DFT results

At the HSE06 level, orthorhombic Mn₃Zn₂Al [Cmmm] shows a total magnetic moment per atom of 1.99 μB per atom. According to r²SCAN+rVV10, trigonal CoAuCu [P3m1] ((112̄0)-plane biaxial strain: +2%) has a total magnetic moment per atom of 0.64 μB per atom. According to rVV10+SOC, trigonal manganese ditelluride [P3̄m1] (with the lattice vectors of VTe₂) has a total magnetic moment per atom of 0.94 μB per atom. According to PBEsol, cubic trimanganese silicide [Pm3̄m] has a total magnetic moment per atom of 1.20 μB per atom. According to r2SCAN, tetragonal Rb₂MoOBr₅ [I4mm] (with the lattice vectors of Cs₂MoOBr₅) has a total magnetic moment per atom of 0.11 μB per atom. At the HSE06 level, cubic HfZrMn₄ [F4̄3m] (uniaxial strain ∥ [110]: -1%) shows a total magnetic moment per atom of 1.81 μB per atom. According to HSE06, half-Heusler GdPdSb has a total magnetic moment per atom of 2.33 μB per atom. At the r2SCAN level, tetragonal NiPtAl₂ [I4̄m2] (with the lattice vectors of NiCuAl₂) shows a total magnetic moment per atom of 0.00 μB per atom. According to LDA, rhombohedral Na₃VH₆ [R3̄] (with the lattice vectors of Na₃CrH₆) has a total magnetic moment per atom of 0.20 μB per atom. According to PBEsol, monoclinic nickel tungstate [P2/c] (remark: not the ground state) has a total magnetic moment per atom of 0.33 μB per atom. At the PBEsol+SOC level, GdCuO2 [P63/mmc] (-3% biaxial strain in the (0001) plane) shows a total magnetic moment per atom of 1.74 μB per atom. At the r2SCAN level, tetragonal GdSc₄ [I4/mmm] shows a total magnetic moment per atom of 0.00 μB per atom. According to r2SCAN, cubic AgCoZnGa [F4̄3m] (with the lattice vectors of IrCoZnGa) has a total magnetic moment per atom of 0.35 μB per atom. According to BLYP, Rb2MnCl4Br2 [I4/mmm] (on the lattice of K2MnCl4Br2) has a total magnetic moment per atom of 0.33 μB per atom. At the optB86b-vdW level, CrRh3 [P63/mmc] shows a total magnetic moment per atom of 0.16 μB per atom. According to LDA, tetragonal Zn₂Co₂N [P4/mmm] has a total magnetic moment per atom of 0.21 μB per atom. At the PBEsol+SOC level, triclinic MoN₂F₄ [P1̄] shows a total magnetic moment per atom of 0.28 μB per atom. At the AM05 level, cubic cobalt [Pm3̄n] shows a total magnetic moment per atom of 1.71 μB per atom. In experiments on Co (hcp, P63/mmc), the saturation moment per atom is 1.7 μB. According to r²SCAN+rVV10, hexagonal MoVSe₄ [P6̄m2] (with the lattice vectors of MoVS₄) has a total magnetic moment per atom of 0.16 μB per atom. According to PBEsol+U, cubic manganese hexafluorotitanate [Fm3̄m] has a total magnetic moment per atom of 0.62 μB per atom. At the LDA level, cubic MnFeNiGa [F4̄3m] shows a total magnetic moment per atom of 1.00 μB per atom. In experiments on it, the saturation moment per atom is 0.8625 μB (5 K, SQUID magnetometry). According to PBEsol, CrCo5 [P-62m] (remark: doubtful) has a total magnetic moment per atom of 0.60 μB per atom. At the r²SCAN+SOC level, trigonal Cd₂MnI₆ [P3̄1m] shows a total magnetic moment per atom of 0.56 μB per atom. According to LDA, cubic manganese aluminum [Pm3̄m] ((111)-plane biaxial strain: -1%) has a total magnetic moment per atom of 0.89 μB per atom.